DFT results

| Formula | Space group | Method | Volume [Å³/atom] | measured |
|---|---|---|---|---|
| Li₂B₄O₇ | P1̄ | r2SCAN+rVV10 | 10.0 | Li2B4O7 (I41cd): volume = 8.85 Å³/atom (diffraction) |